compound; space group; system; method; remark; result; expt.
HfIrCuIn; F-43m, no. 216; -; DFT-PBEsol; -; calculated energy band gap 0.00 eV; -
CTe2; Cmce, no. 64; under 1.5 GPa pressure; vdW-DF-C09; -; lowest optical phonon frequency at Γ (imaginary shown as negative) 53.25 cm⁻¹; -
CsKUBr6; F-43m; +1.5% biaxial strain in the (111) plane, other dimensions held; DFT-PBEsol; -; "largest on-site spin moment 2.084 μ_B; strain energy per atom 1.142 meV atom⁻¹; avg. in-plane stress (+ = tension) 0.365 GPa"; -
CoFe4Ni3; C2; -; DFT-r2SCAN; -; net magnetic moment μ 1.93 μB per atom; -
Nb2RuAg3; P63/mmc, no. 194; -; mBEEF; -; density of states N(E) averaged over approximately E_F ± 0.4 eV 0.940 states/eV per atom; -
Cd3Zn3S2Se4; P3m1, no. 156; -; Stillinger-Weber (force field); -; "G_H 34.21 GPa; Young's modulus (Voigt–Reuss–Hill average) 87.43 GPa; elastic stiffness constant C11 116.0 GPa; elastic stiffness constant C12 44.76 GPa; elastic stiffness constant C13 38.53 GPa; elastic stiffness constant C33 115.2 GPa"; -
Ti6C3N; C2, no. 5; -; SOGGA; -; density of states N(E) averaged over approximately E_F ± 0.2 eV 0.487 states/eV per atom; -
YCo2Ga2; I4/mmm, no. 139; -; DFT-r2SCAN; -; "unit-cell edge length a 4.043 Å; lattice constant c 9.713 Å; ρ_calc 7.244 g/cm^3; average distance from each atom to its closest neighbor 2.483 Å"; -
ordered Cs0.5Rb0.5AgBr3; P4/mmm, no. 123; ordered, space group P4/mmm, 33% unlike pairs; TM; -; density of states N(E) averaged over approximately E_F ± 0.4 eV 0.256 states/eV per atom; -
Si3CO8; C2, no. 5; -; DFT-HSE06; doubtful; hole effective mass (harmonic mean over directions) 4.330 m0; -
Ge2TiSnO6; Fm-3m, no. 225; -; DFT-r2SCAN; doubtful; hole effective mass (harmonic mean over directions) 1.385 m0; -
Pb4CdS5; Immm, no. 71; -; DFT-HSE06; -; "ρ_calc 7.226 g/cm^3; average distance from each atom to its closest neighbor 2.848 Å; unit-cell edge length a 4.113 Å; lattice parameter b 5.924 Å; lattice constant c 20.78 Å; avg. NN distance at the S site (6 neighbors) 2.939 Å"; -
HFeOSe; Pm, no. 6; -; PET-OMat-S (machine-learned potential); doubtful: it relaxed to a cell whose proportions differ from the given one's by over 8%; bulk modulus K 26 GPa; -
La2SnBr2; R-3m; -2% biaxial strain in the (0001) plane; rVV10; -; cell volume per atom 35.4 Å3/atom; -
ordered Ta4CoAl0.5Ga0.5; P422, no. 89; biaxially strained by -3% in the (001) plane, cell otherwise fixed; DFT-r2SCAN; -; "average distance from each atom to its closest neighbor 2.517 Å; distance from gallium to the closest atom in its first coordination shell 2.504 Å; longest Ga bond length in the first coordination shell 2.681 Å"; -
ordered Ge1.25Si1.75C; Pm, no. 6; -; DFT (LDA); -; density of states N(E) averaged over approximately E_F ± 0.4 eV 0.078 states/eV per atom; -
MgY2Ag; P4/mmm, no. 123; -; PET-OMat-S (machine-learned potential); -; "elastic stiffness constant C44 32.39 GPa; Poisson's ratio from the Hill-averaged bulk and shear moduli 0.286; longitudinal acoustic velocity (polycrystalline average) 4.046 km/s; transverse acoustic velocity v_T in polycrystalline form 2.214 km/s; Debye temperature derived from elastic moduli 249.4 K"; -
K4WO5; I4, no. 79; (110) in-plane biaxial strain of -1%; DFT-r2SCAN; -; cell volume per atom 17.3 Å3/atom; -
TaVO5; Pmc21, no. 26; -; DFT-PBEsol; -; cell volume per atom 15.4 Å3/atom; TaVO5 (Pnma): volume 16.19 Å³/atom (diffraction)
InBi; P21/m, no. 11; -; MS0; doubtful: it includes the strain energy of another functional's geometry; E_rel (reference: P2/m ordering, 50% unlike pairs) 13.59 meV atom⁻¹; -
CoNiZnO4; Imma; at 10 GPa; DFT-HSE06; -; net magnetic moment μ 0.14 μB per atom; -
LiAl2; Fm-3m; -; DFT (LDA); -; "elastic stiffness constant C44 23.82 GPa; Poisson's ratio from the Hill-averaged bulk and shear moduli 0.325; longitudinal acoustic velocity (polycrystalline average) 6.161 km/s; transverse acoustic velocity v_T in polycrystalline form 3.138 km/s; Debye temperature derived from elastic moduli 408.1 K"; -
TiTaIrNi5; Pmm2, no. 25; (010) in-plane biaxial strain of -0.5%; mBEEF; -; calculated energy band gap 0.00 eV; -
MnNiF6; R-3, no. 148; -; DFT-PBEsol; -; "G_H 38.94 GPa; Young's modulus (Voigt–Reuss–Hill average) 86.32 GPa; elastic stiffness constant C11 76.93 GPa; elastic stiffness constant C12 -12.39 GPa; elastic stiffness constant C13 32.80 GPa; elastic stiffness constant C33 110.8 GPa"; -